DFT results

Task: estimate the DFT (PBEsol) result for Cu₃CoNi₄O₈ (No. 166).
Answer: volume 10.1 Å³ per atom

Q: What does PBEsol+D3(BJ) give for C₁₆H₂₀S₂ (No. 2) (4 GPa)?
A: The volume is 7.2 Å³ per atom.

Task: estimate the r2SCAN meta-GGA result for In4AlN4Sb (R3m) (+2% biaxial strain in the (0001) plane).
Answer: volume 18.0 Å³ per atom

Task: estimate the DFT (PBEsol) result for RbSO₄F (No. 2).
Answer: volume 15.7 Å³ per atom

Q: What does DFT (PBEsol) give for calcium metaantimonate (CaSb₂O₆) (No. 123)?
A: The volume is 13.3 Å³ per atom.
When CaSb2O6 (P-31m) is measured, the volume is 13.27 Å³/atom (294 K, diffraction).

Q: What does DFT (PBEsol) give for Mg4Pd3In (P4/mmm) (+2.4% uniaxial strain along [001])?
A: The volume is 16.9 Å³ per atom.

Q: What does r2SCAN meta-GGA give for SrCa4Ag5 (P4/mmm) (+1% biaxial strain in the (001) plane)?
A: The volume is 26.3 Å³ per atom.

Q: What does DFT (PBEsol) give for Bi₄Hf₅ (No. 87)?
A: The volume is 25.1 Å³ per atom.

Q: What does HSE06 hybrid DFT give for NiNa₂H₄ (No. 139)?
A: The volume is 9.7 Å³ per atom.

Task: estimate the MACE-MPA-0 (machine-learned potential) result for Ir₃Fe (No. 221) (biaxially strained by +1.5% in the (111) plane).
Answer: volume 14.3 Å³ per atom

Q: What does r2SCAN meta-GGA give for ordered Sc₀.₇₅Al₀.₂₅N (No. 166)?
A: The volume is 10.7 Å³ per atom.

Q: What does DFT (PBEsol) give for BiGa₂Sb (No. 115) (P4̄m2-ordered, unlike-pair fraction 17%)?
A: The volume is 30.1 Å³ per atom.

Task: estimate the PET-OMat-S (machine-learned potential) result for Ag₃Pt (No. 139).
Answer: volume 17.1 Å³ per atom

Task: estimate the DFT (PBEsol) result for In2AlGaSe6 (P1).
Answer: volume 26.5 Å³ per atom

Q: What does SevenNet-l3i5 (machine-learned potential) give for Al₅CoNi₂ (No. 44)?
A: The volume is 12.9 Å³ per atom.

Q: What does PET-MAD-S 1.6 (machine-learned potential) give for InGaAl3Sb5 (R3m) (R3m order with 7% unlike pairs)?
A: The volume is 30.5 Å³ per atom.

Q: What does r2SCAN meta-GGA give for CdCu₂GeSe₂Te₂ (No. 42) (uniaxially strained by -1.6% along [100])?
A: The volume is 25.7 Å³ per atom.

Task: estimate the DFT (PBEsol) result for RuLaC₂ (No. 76).
Answer: volume 14.6 Å³ per atom

Q: What does PET-OMat-S (machine-learned potential) give for Ga4SbBi3 (R3m)?
A: The volume is 32.9 Å³ per atom.

Q: What does MACE-MPA-0 (machine-learned potential) give for ordered SrHf₀.₅Ti₀.₅O₃ (No. 123)?
A: The volume is 13.3 Å³ per atom.

Q: What does r2SCAN meta-GGA give for simple cubic antimony?
A: The volume is 29.6 Å³ per atom.
In the lab, it shows a volume of 31.55 Å³/atom (diffraction).

Task: estimate the MACE-MPA-0 (machine-learned potential) result for IrMn₂ (No. 12) (9 GPa).
Answer: volume 11.8 Å³ per atom

Task: estimate the DFT-LDA result for PbCd4Se5 (I-4).
Answer: volume 29.6 Å³ per atom

Task: estimate the r2SCAN meta-GGA result for BaBiAlS4 (C2/m).
Answer: volume 29.4 Å³ per atom